CsDy2Cu3S5 (Cmcm): theory against experiment

Volume: calculated: r2SCAN+rVV10 20.73 Å³/atom; r²SCAN 21.14 Å³/atom | experiment: 21.55 Å³/atom (diffraction)